{"formula": "MnAlSi", "sg": "I4mm", "xc": "DD-RSH-CAM", "calculated band gap [eV]": 2.4}
{"formula": "LiScAl₂", "sg": "Fm3̄m", "xc": "r²SCAN+rVV10", "bulk modulus [GPa]": 61}
{"formula": "(100)-oriented ordered BiSb₀.₅As₀.₅ surface", "sg": "Fd3̄m", "xc": "r²SCAN+rVV10", "remark": "perhaps lowered by a distortion", "surface energy [J/m2]": 0.4}
{"formula": "Ca₂Pd₆Al", "sg": "Fm3̄m", "xc": "r2SCAN", "volume [Å³/atom]": 18}
{"formula": "SnSe", "sg": "R-3m", "xc": "r²SCAN+rVV10", "bulk modulus [GPa]": 28, "expt.": "SnSe (Pnma): bulk modulus = 31 GPa (isothermal)"}
{"formula": "In₄O₅(NO₃)₂", "sg": "C2", "xc": "r²SCAN+rVV10", "density [g/cm³]": 5.07, "cohesive energy [eV/atom]": 4.17}
{"formula": "open-framework Si (Si24)", "xc": "Boltzmann equation in r²SCAN", "share of the lattice thermal conductivity that is tunnelling between modes at 300 K by the Boltzmann equation in r2SCAN [%]": 0.22, "ratio of the best direction's lattice thermal conductivity to the worst's at 300 K by the Boltzmann equation in r2SCAN": 2.58, "lattice thermal conductivity in its worst direction at 300 K by the Boltzmann equation in r2SCAN [W/(m K)]": 35.68, "mean width of the phonons, as a share of their frequency, at 300 K by the Boltzmann equation in r2SCAN [%]": 0.33, "mean lattice thermal conductivity in r2SCAN at 300 K [W/(m K)]": 64.36, "expt.": "Si (cubic, Fd-3m): thermal conductivity = 149 W/(m K) (single crystal)"}
{"formula": "(110)-oriented CsW₂(NO₂)F₁₄ surface", "sg": "Pa3̄", "xc": "r²SCAN+rVV10", "remark": "perhaps lowered by a distortion", "surface energy [J/m2]": 0.2}